Computed values

FeSO4 [Pnma] / vdW-DF3-opt2 / spin moment of Fe 3.30 μB [experimental value: FeSO4 (CrVO4 type, Cmcm): ordered moment = 4.1 μB (for Fe)]
Pd2In3 [P-3m1] / revTPSS / energy of formation -0.50 eV per atom [experimental value: formation enthalpy = -285 kJ/mol (at 300 K, by direct drop calorimetry)]
aluminum oxychloride (AlOCl) [#59] / revPBE+D3 / calculated least direct gap 6.13 eV
manganese distannide (MnSn2) [#140] / vdW-DF3-opt2 / energy of formation 0.01 eV per atom [experimental value: formation enthalpy = -27.4 kJ/mol (tetragonal, 298 K)]
neodymium phosphate (NdPO4) [#14] / optB86b-vdW / isotropic shear modulus 60.9 GPa / isotropic Young's modulus 157 GPa / isotropic Poisson's ratio 0.288 / elastic constant C11 265 GPa / elastic constant C12 69.6 GPa / elastic constant C13 72.6 GPa [experimental value: shear modulus = 63 GPa (polycrystal), Young's modulus = 157 GPa (monazite)]
L10 HgPt / optB88-vdW / energy of formation 0.05 eV per atom
CeNaP2Se6 [#14] / r²SCAN / lattice constant a 12.307 Å / lattice constant b 7.752 Å / lattice constant c 11.791 Å / cell angle β 112.16 degrees
chalcopyrite LiGaTe2 [I-42d] / r²SCAN / lattice constant a 6.377 Å / lattice constant c 11.821 Å [experimental value: a = 6.338, c = 11.701 Å (chalcopyrite, 300 K, powder XRD)]
ottemannite Sn2S3 [Pnma] / r2SCAN+D3 / lattice constant a 8.993 Å / lattice constant b 3.754 Å / lattice constant c 14.067 Å [experimental value: a = 8.878, b = 3.751, c = 14.02 Å (diffraction, on the paper's own axes)]
cadmium antimonide (CdSb) [#61] / r²SCAN / energy of formation -0.11 eV per atom [experimental value: formation enthalpy = -14.4 kJ/mol (298 K)]
CaTa4O11 [P6322], on the r2SCAN structure / QSGW / calculated band gap 6.66 eV [experimental value: band gap = 4.4 eV (powder)]
RhCeAs [#62] / MS2 / lattice constant a 7.060 Å / lattice constant b 4.330 Å / lattice constant c 7.412 Å [experimental value: a = 7.535, b = 4.308, c = 7.365 Å (on the paper's own axes)]